crystal  method  remark  top optical phonon [cm⁻¹]  observed
zinc-blende SiGe  GFN1-xTB (tight binding)  without LO-TO splitting  332  Si0.5Ge0.5 (diamond-type random alloy, Fd-3m): highest zone-centre phonon = 490 cm⁻¹ (film, 300 K, Raman scattering)